DFT results

compound & space group & system & functional & remark & calculated VBM–CBM gap [eV] & lab value \\
\hline
lead telluride & Fm-3m, #225 & (110) surface plane, 13.5 Å film & RPBE & - & 0.81 & bulk PbTe (Fm-3m): band gap = 0.31 eV (direct) \\
Sn3TiS7Se & Cm, #8 & two-dimensional crystal, 2 layers & PBE+D3(BJ) & - & 0.52 & - \\
ordered As2Te0.5Se2.5 & - & two-dimensional crystal & RPBE+D3 & - & 1.27 & - \\
wurtzite zinc telluride & P63mc, #186 & (11-20) surface plane, 6.5 Å film & GGA-PBE & - & 2.05 & ZnTe (P63mc): optical gap = 3.13 eV (nanostructure, 1.5 nm, (11-20) face, UV-Vis absorption) \\
antifluorite lithium sulfide & - & - & PBE+D3(BJ) & - & 3.39 & - \\
Al2CTe & R3m, #160 & (11-20) surface plane, 3.6 Å film & DFT-LDA & - & 1.42 & - \\
cesium triiodide & Pnma, #62 & - & HSE06@PBE & - & 2.72 & band gap = 1.79 eV (single crystal) \\
KO3Br & R3m, #160 & (11-20) surface plane, 11.8 Å film & WC & - & 4.00 & - \\
WSeTe & Pnma, #62 & two-dimensional crystal, 1 layer & HSE06@PBE & - & 1.82 & - \\
wurtzite aluminum nitride & P63mc, #186 & (10-10) surface plane, 8.1 Å film & HSE06@PBE & - & 3.75 & bulk AlN (wurtzite, P63mc): band gap = 6.0 eV (300 K) \\
Li2CO3 & C2/m & - & GGA-PBEsol & doubtful & 4.41 & Li2CO3 (C2/c): optical gap = 7.5 eV (roughly, between 7.1 and 7.6 eV by the onset's assumed shape, at 295 K, by reflection electron energy loss spectroscopy) \\
PbSnSeTe & R3m & (11-20) surface, 6.6 Å film & GGA-PBEsol & - & 0.34 & - \\
Zn5Se4Te & I-4m2 & (100) surface, 6.1 Å film & BLYP+D3(BJ) & - & 1.65 & - \\
NbP & P-6m2 & (11-20) surface, 11.5 Å film & GGA-PBEsol & - & 0.00 & bulk NbP (I41md): band gap = 0 eV (a metal, no gap) \\
anti-CdI2-type Ti2O & P-3m1 & - & r²SCAN & - & 0.00 & - \\
Cd2Sn2Hg4Te7S & I4/mmm & - & GGA-PBE & - & 0.00 & - \\
SnSi2O6 & C2/c, #15 & - & HSE06@PBE & - & 4.85 & - \\
In3P2As & I-4m2, #119 & (100) surface plane, 4.2 Å film & HSE06@PBE & - & 2.29 & - \\
berndtite (tin disulfide) & P-3m1, #164 & two-dimensional crystal, 4 layers & HSE06@PBE & - & 2.20 & SnS2 (P-3m1): band gap = 2.27 eV (monolayer) \\
r-boron nitride & R3m, #160 & two-dimensional crystal, 1 layer & optB86b-vdW & - & 4.21 & BN (R3m): optical gap = 6.15 eV (film, 1 layer, 4 K, deep-UV reflectance contrast) \\
ordered Hf0.5Zr0.5O2 & Cmmm, #65 & (010) surface plane, 10.4 Å film & DFT-LDA & - & 2.62 & - \\
AlSc5N6 & P31m, #157 & - & HSE & - & 1.72 & - \\
K2AgSb & Cmcm & - & HSE & - & 1.73 & - \\
rocksalt zinc oxide & - & - & GGA-PBEsol & - & 0.89 & ZnO (P63mc): band gap = 3.37 eV (300 K) \\